First-principles data

Compound  Space group  System  Method  Remark  Result  lab value
BrClO$_{4}$Pb$_{2}$Sb$_{2}$  No. 38  +1.6% [001] uniaxial strain  CHGNet 0.3.0 (machine-learned potential)  doubtful: it relaxed to a cell whose proportions differ from the given one's by over 8%  strain energy per atom 0.334 meV/atom; uniaxial stress (tension positive) 0.284 GPa  -
HfO$_{4}$Si  No. 141  -2% isotropic strain within the (110) plane  mBJ  -  computed energy gap 7.1 eV  unstrained HfO4Si (amorphous): band gap = 6.0 eV
BaFeO$_{3}$  No. 221  under biaxial strain of -2.25% in the (001) plane, other dimensions fixed  BEEF-vdW  -  total magnetic moment per atom 0.7 μB per atom  unstrained BaFeO3 (cubic perovskite, Pm-3m): saturation moment per atom = 0.7 μB (powder, in a saturating field, magnetisation)
K$_{2}$SnSrTe$_{4}$  No. 121  -  r²SCAN  -  harmonic average of the effective mass of holes over crystal directions 0.928 m_0  -
Cl$_{3}$Li  No. 166  -  PBEsol  -  mean atomic volume 22 A^3/atom  -
Hf$_{3}$O$_{2}$S$_{2}$Zr  No. 156  -  r²SCAN  -  mean atomic volume 14 A^3/atom  -
AlAs$_{2}$In$_{5}$Sb$_{4}$  No. 156  -2% isotropic strain within the (0001) plane  r2SCAN+SOC  -  strain energy per atom 8.306 meV/atom; mean in-plane stress σ$_{∥}$ (positive = tensile) -2.138 GPa  -
gamma-Si3N4  Fd-3m  +4.5% uniaxial strain along [111], other dimensions held  HSE06  -  computed energy gap 4.3 eV  unstrained Si3N4 (γ, spinel, Fd-3m): band gap = 5.05 eV (direct)
C$_{4}$Hf$_{3}$Ta  No. 65  -  optB88-vdW  -  density of states within about 0.2 eV of the Fermi energy 0.184 states/eV per atom  -
GaAlNP  Pmc21  -  SCAN+rVV10  -  harmonic average of the effective mass of holes over crystal directions 0.475 m_0  -
AgZnGaAl2  I4mm  on the lattice of MgZnGaAl2  r2SCAN-L  -  density of states within about 0.2 eV of the Fermi energy 0.295 states/eV per atom  -
BiS$_{2}$Sb$_{3}$Te$_{4}$  No. 160  -  rVV10  -  lowest zone-center optical phonon frequency (negative if imaginary) 14.75 cm^-1  -